Calculated properties

Calculations on Cu2MgSe4Si (No. 164) with DFT (PBE) yield a crystallographic density D_x of 4.434 g/cm^3, a mean distance to the closest neighbouring atom of 2.344 angstrom, a lattice parameter along the a axis of 3.811 angstrom, a unit cell dimension c of 14.75 angstrom and a mean first-shell distance at the Se site of 2.451 angstrom. Experimentally, Cu2MgSe4Si (phase not stated) has a density of 4.676 g/cm³ (single crystal, orthorhombic, calculated from X-ray cell). Calculations on rock-salt hafnium carbide (+1% (001) biaxial strain) with DFT (PBEsol) yield a crystallographic density D_x of 12.75 g/cm^3, a mean distance to the closest neighbouring atom of 2.293 angstrom, a distance from hafnium to the closest atom in its first coordination shell of 2.293 angstrom, a longest Hf bond length in the first coordination shell of 2.325 angstrom and a strain along the (001) plane normal of -0.390 %. In the lab, unstrained HfC (cubic, Fm-3m) shows a density of 12.7 g/cm³. Calculations on body-centered cubic nickel with DFT (PBE) yield a crystallographic density D_x of 8.876 g/cm^3, a mean distance to the closest neighbouring atom of 2.425 angstrom, a lattice parameter along the a axis of 2.800 angstrom and an average distance from the Ni site to its 8 nearest neighbors of 2.425 angstrom. Measurements on Ni (Im-3m) find a = 2.82 Å (film, 3.5 nm, grazing-angle XRD). Measurements on Ni (fcc, Fm-3m) find a density of 8.8 g/cm³ (298 K). With DFT-LDA, we obtain for Cd4SeTe3 (No. 166) a crystallographic density D_x of 7.537 g/cm^3, a mean distance to the closest neighbouring atom of 2.907 angstrom, a lattice parameter along the a axis of 4.121 angstrom, a unit cell dimension c of 40.97 angstrom and an average distance from the Cd site to its 6 nearest neighbors of 2.929 angstrom. Calculations on Hg4STe3 (No. 115) with DFT (PBE) yield a crystallographic density D_x of 7.379 g/cm^3, a mean distance to the closest neighbouring atom of 2.791 angstrom, a lattice parameter along the a axis of 4.604 angstrom, a unit cell dimension c of 12.93 angstrom and an average distance from the Hg site to its 4 nearest neighbors of 2.815 angstrom. With DFT (PBEsol), we obtain for As3LaO9 (No. 20) a crystallographic density D_x of 4.171 g/cm^3, a mean distance to the closest neighbouring atom of 1.742 angstrom, a lattice parameter along the a axis of 9.021 angstrom, a cell parameter along the b axis of 11.72 angstrom, a unit cell dimension c of 7.649 angstrom and an average distance from the As site to its 4 nearest neighbors of 1.718 angstrom. Calculations on CuTa (No. 187) with DFT-LDA yield a crystallographic density D_x of 13.97 g/cm^3, a mean distance to the closest neighbouring atom of 2.733 angstrom, a lattice parameter along the a axis of 2.733 angstrom, a unit cell dimension c of 4.494 angstrom and an average distance from the Ta site to its 12 nearest neighbors of 2.739 angstrom. Calculations on Mg2AsI (R3m) with PBE+D3(BJ) yield a crystallographic density D_x of 3.392 g/cm^3, a mean distance to the closest neighbouring atom of 2.602 angstrom, a lattice parameter along the a axis of 4.405 angstrom, a unit cell dimension c of 21.89 angstrom and a mean first-shell distance at the Mg site of 2.526 angstrom.